Crystal	Symmetry	System	Functional	Remark	Result	measured
ilmenite-type LiNbO3	R-3	+2.25% uniaxial strain along [1-100]	DFT (r2SCAN)	doubtful	mean electron mass 2.74 electron masses	-
monoclinic C$_5$FeO$_5$	C2/c	under 0.5 GPa pressure	rVV10	-	volume 14.6 Å³ per atom	C5FeO5 (C2/c) at ambient pressure: volume 16.01 Å³/atom (diffraction)
trigonal SrCaCu$_2$As$_2$	P$\bar{3}$m1	under uniaxial strain of +1.5% in the [0001] direction, other dimensions fixed	hybrid DFT (HSE06)	-	calculated smallest direct gap 0.886 eV	-
tetragonal PtNi$_2$Cu$_2$Al$_5$	P4mm	-	PET-OMat-S (machine-learned potential)	-	lowest optical phonon at the zone centre (negative if imaginary) 60.49 cm⁻¹	-
tetragonal MnNi$_5$Fe$_2$	I4/mmm	-	DFT (r2SCAN)	-	net moment 1.55 μB per atom	-
cubic Ag$_3$NO$_4$	P$\bar{4}$3m	-	DFT (r2SCAN)	-	calculated band gap 0.00 eV	-
monoclinic Zr$_4$Te$_5$S	C2/m	+3% biaxial strain parallel to (010), zero out-of-plane strain	DFT-PBEsol	doubtful	density of states within about 0.2 eV of the Fermi level 0.361 states/eV per atom	-
La3Pd2Ge4	C2/m	-	DFT-PBEsol	-	volume 22.4 Å³ per atom	-
monoclinic SnGe$_{12}$C$_3$	Pm	-	DFT (r2SCAN)	-	density 5.592 g/cm³; mean distance to the nearest neighbour 2.174 Å; lattice constant a 6.570 Å; lattice constant b 3.770 Å; lattice constant c 12.48 Å; β of the conventional cell 99.72 °	-
tetragonal Ta$_3$Ni$_4$	I4/mmm	-	MACE-MPA-0 (machine-learned potential)	-	elastic constant C44 89.29 GPa; Poisson's ratio (Hill average) 0.314; longitudinal speed of sound in a polycrystal 4.506 km/s; transverse speed of sound in a polycrystal 2.347 km/s; elastic Debye temperature 324.3 K	-
rhombohedral Fe$_2$Co$_2$Si	R$\bar{3}$m	-	DFT-PBEsol	-	energy of formation -0.32 eV per atom	-
tetragonal MoNi$_5$Al$_4$	P4/mmm	+0.5% (001) biaxial strain	PET-OMat-S (machine-learned potential)	-	volume 12.2 Å³ per atom	-
trigonal Pd$_3$TeS$_3$Se$_2$	P3m1	-	MVS	-	calculated band gap 0.00 eV	-
orthorhombic CrFe$_2$Si$_3$	Cmmm	-	MS-B86bl	-	density of states within about 0.2 eV of the Fermi level 0.309 states/eV per atom; spin polarisation near the Fermi level -1.21 %; largest spin moment on one atom 2.061 μB	-
monoclinic Ni$_2$VPO$_7$	Cm	↑↑ spin arrangement	PBEsol+U	-	calculated band gap 2.04 eV	-
FeSbO4	I41md	-2.4% biaxial strain in the (001) plane	DFT-PBEsol	doubtful: the result may have an error that comes from the set-up or the analysis	largest spin moment on one atom 3.544 μB	-
cubic Fe$_2$TiO$_4$	Fd$\bar{3}$m	-	DFT-PBEsol	-	net moment 1.14 μB per atom	saturation moment per atom 0.0514 μB (spinel)
monoclinic Ca$_5$Pt$_4$	C2/m	+2.25% biaxial strain parallel to (001), zero out-of-plane strain	DFT (r2SCAN)	doubtful: the k-mesh, or the interpolation on it, may be too coarse	density of states within about 0.2 eV of the Fermi level 0.264 states/eV per atom	-
monoclinic IrNi$_5$	C2/m	-1.6% strain applied along the [001] axis	DFT-PBEsol	-	longest distance from Ir to its first shell of neighbours 2.513 Å; mean transverse strain 0.473 %	-
Ruddlesden-Popper Sr$_2$SnO$_4$	I4/mmm	under uniaxial strain of -3% in the [110] direction, other dimensions fixed	rigid-ion Morse (force field)	-	energy relative to the unstrained cell 9.039 meV/atom; uniaxial stress, positive in tension -6.688 GPa	-
Sn3As4	P-43m	-	PBEsol+D3	-	volume 26.4 Å³ per atom	-
orthorhombic RuNi$_6$Cu$_5$	Immm	-	DFT (r2SCAN)	doubtful	volume 11.2 Å³ per atom	-
monoclinic Ge$_7$Si$_5$	Pm	-	PET-MAD-S 1.6 (machine-learned potential)	-	elastic Debye temperature 393.9 K	-
tetragonal Ba$_2$CdSe$_2$F$_2$	P$\bar{4}$m2	under +1.2% shear between [100] and [001]	DFT-PBEsol	-	calculated smallest direct gap 1.892 eV	-
tetragonal LaCoGeN	P4/nmm	-	N12	-	density of states within about 0.2 eV of the Fermi level 0.508 states/eV per atom	-
monoclinic Rh$_{10}$SnGe$_5$	Pm	+3% biaxial strain parallel to (001), zero out-of-plane strain	DFT (r2SCAN)	-	density of states within about 0.4 eV of the Fermi level 0.550 states/eV per atom; energy relative to the unstrained cell 31.33 meV/atom; mean in-plane stress, positive in tension 10.49 GPa	-
tetragonal InGa$_4$PSb$_4$	I$\bar{4}$	-	MACE-MPA-0 (machine-learned potential)	-	elastic constant C44 36.04 GPa; Poisson's ratio (Hill average) 0.279; Vickers hardness (empirical estimate) 3.869 GPa; longitudinal speed of sound in a polycrystal 3.978 km/s; transverse speed of sound in a polycrystal 2.204 km/s; elastic Debye temperature 238.8 K	-
rhombohedral MoNi$_3$	R$\bar{3}$m	-	DFT-PBEsol	-	density of states within about 0.2 eV of the Fermi level 1.557 states/eV per atom; mean Fermi velocity 2.419 10⁵ m/s; spin polarisation near the Fermi level -26.92 %; shear modulus (Hill average) 62.69 GPa; Young's modulus (Hill average) 172.3 GPa; elastic constant C11 326.6 GPa	-
monoclinic Cu$_2$SiSe$_3$	P2$_1$/c	-0.75% (001) biaxial strain	DFT (r2SCAN)	-	calculated band gap 1.16 eV	-
TiNi2Pt	P4/mmm	-3% biaxial strain in the (001) plane	EAM (force field)	-	volume 13.0 Å³ per atom	-
triclinic MgMn$_2$NbO$_6$	P1	-	DFT-PBEsol	-	volume 10.7 Å³ per atom	-
orthorhombic Rb$_2$PdBrCl$_2$I	Amm2	-	hybrid DFT (HSE06)	-	calculated smallest direct gap 2.369 eV	-